DFT results

crystal & space group & system & experimental value & functional & remark & result \\
\hline
near-interfacial O_i defect in an a-Al$_2$O$_3$/a-InGa$_3$Zn$_2$O$_8$ stack & - & 0.9 Å into the amorphous InGa3Zn2O8 from interface 2, bonded to 1 Al + 1 In + 1 O at charge +2, bonded to 1 Ga + 1 In + 1 Zn at charge -2 & - & DFT-r2SCAN & one site in one model; a metastable level in HSE06; the glass itself may hold the carrier; includes a wider rearrangement of the stack; the defect moves or rebonds away from this site; not converged with the cell's size; its depth differs with its charge; the same calculation in HSE06 missed its lab check & thermodynamic transition level ε(0/-1) relative to the valence band maximum of amorphous InGa$_3$Zn$_2$O$_8$ 0.70 eV; thermodynamic transition level ε(-1/-2) relative to the valence band maximum of amorphous InGa$_3$Zn$_2$O$_8$ 0.46 eV \\
SiOCH model surface of methylated a-SiO$_2$ (2.8 Si-CH$_3$/nm², 1.4 OH/nm²) & - & reaction PH2(tBu) → C4H10P* + H* (by P-H scission, with the H going to the surface's O, opening one of the surface's Si-O bonds; PH2(tBu) = (tert-butyl)phosphine), lateral cell area: 1.45 nm² & - & rev-vdW-DF2//r2SCAN+rVV10 & not checked against measurements; one patch of a glass that a learned potential made; the slab may have a lower form & reaction energy from the separated reactants to the adsorbed products 1.49 eV \\
bare W(110) & - & surface W atom (bonded to 10 W, and to O of the adsorbate; level with the adsorbate-free surface's top heavy atom; one of 2 alike) beside reacted N2O (split into N2 (on W) and O (on W)), coverage 0.88 per nm² & - & RPBE ΔSCF on r2SCAN+rVV10 geometries & its lab check passed, but had no case like this; other products may be lower & binding energy of the W 4f7/2 photoemission line (zero at the Fermi level, calibrated using one measured line) 31.29 eV; E$_B$(W 4f7/2) − E$_B$(substrate W 4f7/2) -0.10 eV \\
transition state of the gas-phase oxidative addition MoCp2 + SiH2Cl2 → MoH(SiHCl2)Cp2 & - & along the singlet reaction coordinate & - & ωB97X-D3(BJ) & spin-contaminated & Si···H separation in the bond undergoing cleavage 1.48 Å; Mayer bond order of the breaking Si–H bond 0.83; Mo-Si distance (forming bond) 3.29 Å; MBO(Mo···Si) for the bond being formed 0.16; Mo-H distance (forming bond) 2.39 Å; MBO(Mo···H) for the bond being formed 0.10 \\
InGaZnO$_4$ (amorphous, bare surface) & - & reaction MoO2Cl2 → MoO2Cl* + Cl* (dissociative adsorption), periodic cell with a 1.16 nm² cross section & - & r2SCAN+rVV10 & this method missed its lab check on barriers; one patch of a glass that a learned potential made & transition-state energy above the adsorbed reactants 0.78 eV; saddle-point energy relative to the reactant asymptote -2.32 eV; backward energy barrier 0.13 eV \\
amorphous Al2O3 with 7.2 OH per nm² & - & reaction [C5H7O2]* + AlMe2(OiPr) → Me* + [C5H7O2]AlMe(OiPr)* (AlMe2(OiPr) = isopropoxodimethylaluminium) at a full inhibitor layer of acetylacetone (enol) (bound by Hacac + OH* → C5H7O2* + H2O; 3.6 per nm²), 1.11 nm² cell, gas at 10 Pa & - & transition-state theory on HSE06-D3(BJ)//r2SCAN+rVV10 & not checked against measurements; a higher saddle may lie on the way; a product has no bond to the surface, and might desorb; an unconfirmed saddle; one patch of a glass that a learned potential made; the slab has a lower form; with estimated vibrations & log10 of net reaction events per site per second at 150 °C, disregarding competing reactions -15.7; log10 of net reaction events per site per second at 250 °C, disregarding competing reactions -12.6; log10 of net reaction events per site per second at 350 °C, disregarding competing reactions -11.3 \\
Hf-substituted InGaZnO$_4$ (R3m, 11.1% of the Zn sublattice, 1.4×10²¹ cm⁻³) & - & crystal with separate Ga and Zn layers, neutral dopants in a periodic supercell, undoped r2SCAN lattice parameters, without SOC & - & TASK on r2SCAN geometries & the same calculation in HSE06 missed its lab check & Burstein–Moss shift of the undoped host at the same electron concentration in the rigid-band approximation 1.798 eV; Drude effective mass of the dopant-free host with as many conduction electrons, modelled with rigid bands 0.639 m_e; bare plasma energy for the same number of electrons in the rigid bands of the undoped host 2.43 eV \\
isolated neutral Si–Fe atom pair & - & ΔE = E$_{pair}$ − ΣE_atom, lowest electronic state identified & - & scalar-relativistic ωB97M-V & not checked against measurements & pair potential V(r) at r = 1.1 Å 34.56 eV; pair potential V(r) at r = 1.2 Å 21.61 eV; pair potential V(r) at r = 1.3 Å 13.23 eV; pair potential V(r) at r = 1.4 Å 7.833 eV; pair potential V(r) at r = 1.5 Å 4.353 eV; pair potential V(r) at r = 1.6 Å 1.854 eV \\
Si(110) covered by a monolayer of hydrogen (one atom bound to each uppermost Si) & - & GeH4 adsorbed, lateral cell area: 1.25 nm² & - & rev-vdW-DF2//r2SCAN+rVV10 & not checked against measurements & non-dissociative adsorption energy (negative if bound) -0.15 eV \\
m-Hf$_{0.5}$Zr$_{0.5}$O$_2$ ($\bar{1}$01) slab in vacuum (P21/c, 7 cation layers) & - & alternating Hf and Zr planes, bare surfaces & - & r2SCAN on r2SCAN+rVV10 geometries & not checked against measurements & specific surface energy (mean of both faces) 1.5 J m-2; energy difference E − E$_m$ (m: bulk monoclinic P21/c phase) 479.7 meV per cation; unsigned vacuum potential jump ΔV$_{vac}$ between opposite faces 0.02 eV \\
Al(iPr-amd)Cl adsorbed on Al-terminated θ-CuAl2(001) & - & iPr-amd: N,N'-diisopropylacetamidinate & - & RPBE//rev-vdW-DF2 & the same calculation in rev-vdW-DF2 missed its lab check & formation energy with Al(s), CH$_4$(g), NH$_3$(g), HCl(g) and H$_2$(g) as reference species 6.85 eV \\
NiB & Cmcm & - & formation enthalpy = -46 kJ/mol (quoted from thermochemical reference data) & optB88-vdW//rev-vdW-DF2 & not checked against measurements & formation energy from the elements -0.2 eV per atom \\
formation of Rh(acac)* and CH$_3$C(O)CHC(CH$_2$)O* from the adsorbed acetylacetonato complex Rh(CH$_3$C(O)CHC(CH$_2$)O)(acac) on Rh(211) & - & acac: acetylacetonate & - & rev-vdW-DF2 & - & transition-state Rh–O bond length for the bond being broken 2.32 Å; modulus of the imaginary harmonic frequency of the transition structure on a rigid slab 31 cm-1; net charge on the adsorbate at the saddle point (Bader partitioning) -0.81 e; change in forward activation energy on including zero-point energy -0.01 eV \\
Lu- and Nb-codoped o-Hf$_{0.5}$Zr$_{0.5}$O$_2$ (Pca2₁), Lu at 12.5% and Nb at 12.5% of the cation sublattice & - & zero stress, single Hf$_{12}$Zr$_{12}$Lu$_4$Nb$_4$O$_{64}$ SQS cell, homogeneous polarization switching with polar and spacer layers interchanged & - & DFT-r2SCAN & not checked against measurements & ΔE(reversed − initial), same dopant site occupancy -5.2 meV per formula unit; P$_s$ along c (ΔP/2) 51.2 μC/cm2 \\
gas-phase dissociative ionization e⁻ + MoCl(OMe) → Mo(OMe)⁺ + Cl + 2 e⁻ & - & - & - & r2SCAN-D4//ωB97X-D3(BJ) & not checked against measurements & thermochemical threshold at 0 K 11.49 eV \\
WF$_6$ adsorbed on TiN(111) terminated by a complete O layer on the sites of the next N layer & - & intact molecule, surface coverage 1.08 nm^-2 & - & vdW-DF2 & not checked against measurements; an idealized termination & adsorption energy (negative if bound) -0.29 eV \\
gaseous Ga(OH2) & - & name: aquagallium & - & ωB97M-V//ωB97X-D3(BJ) & - & Ga 4p character of the excess-electron orbital in the fragmented anion 99 %; rms radius of the added electron's orbital after fragmentation of the anion 2.5 Å \\
As in place of one Ta atom 1.2 Å below the Si-terminated TaSi2(10-12) surface & - & - & - & RPBE on rescaled rev-vdW-DF2 geometries & the same calculation in rev-vdW-DF2 missed its lab check on pure metals; metastable, as the impurity lies lower away from the site & E$_{form}$(As_Ta) with respect to AsH$_3$(g) − 3/2 H$_2$(g) and solid Ta 2.22 eV \\
Ge-doped antipolar orthorhombic Pbca Hf$_{0.5}$Zr$_{0.5}$O$_2$ with 6.25% of the cation sites occupied by Ge & - & +1% biaxial strain relative to the polar phase's (111) plane, lowest-energy orientation for this phase, one Hf$_{15}$Zr$_{15}$Ge$_2$O$_{64}$ SQS cell & - & DFT (LDA) & not checked against measurements & film energy relative to the polar orthorhombic phase (Pca2_1) film 17.1 meV per formula unit \\
interstitial H in non-crystalline In-Ga oxide of metal ratio In:Ga = 1:5 & - & simulation cell of 180 atoms, sample ID 5 & - & DFT-r2SCAN & a learned potential made the glass; not checked against measurements; the RPA puts such levels lower in energy & depth of the (+1/-1) level below the conduction band edge with each charge state at its most stable site and only the hydride counted at -1 -0.59 eV; energy of the conduction band minimum relative to the (+1/-1) transition level, between each charge state's most favourable site -0.59 eV \\
process MoF$_2$Cl$_2$(g) + e⁻ → MoF$_2$Cl(g) + Cl⁺(g) + 2e⁻ & - & - & - & ωB97M-V//ωB97X-D3(BJ) & not checked against measurements & thermochemical threshold at 0 K 16.26 eV \\
β-Si3N4 & P63/m & Al on Si's site next to C on N's site, charge +1, spin 1/2, on the N site with 3 Si at a mean 1.73 Å, about C1 symmetry, nucleus: Si with 4 N at 1.70 to 1.90 Å, 2.72 Å from the atom with the most spin & - & DD-PBE0 on HSE06 geometries & the isotropic part lacks core polarization & ²⁹Si Fermi contact term -15.2 MHz; A$_{dip}$(²⁹Si) (A∥ = A$_{iso}$ + 2A_dip) -1.95 MHz \\
reaction Ir(C2H4)2Cp(g) + 20 N2O(g) → Ir(s) + 9 CO2(g) + 9/2 H2(g) + 20 N2(g) + 2 H2O(g) & - & - & - & RPBE//rev-vdW-DF2 & this method missed its lab check, putting depositions too far uphill & E$_{elec}$(products) − E$_{elec}$(reactants) -48.63 eV; ΔG$_{rxn}$ (200 °C, each gas at 1 bar) -60.04 eV; ΔG$_{rxn}$ (300 °C, each gas at 1 bar) -62.07 eV; ΔG$_{rxn}$ (400 °C, each gas at 1 bar) -64.16 eV \\
cyclo[CH(SiCl$_3$)CHCHCHCH]* on Ru/Si-terminated CsCl-type RuSi(110) & - & - & - & rev-vdW-DF2 & - & ΔZPE_ads 0.03 eV; adsorbate net charge from Bader charge analysis -0.26 e; adsorption-induced work function shift Δφ for a surface area of 0.97 nm² per adsorbate -0.32 eV; highest harmonic vibrational frequency of the adsorbate 3103 cm-1 \\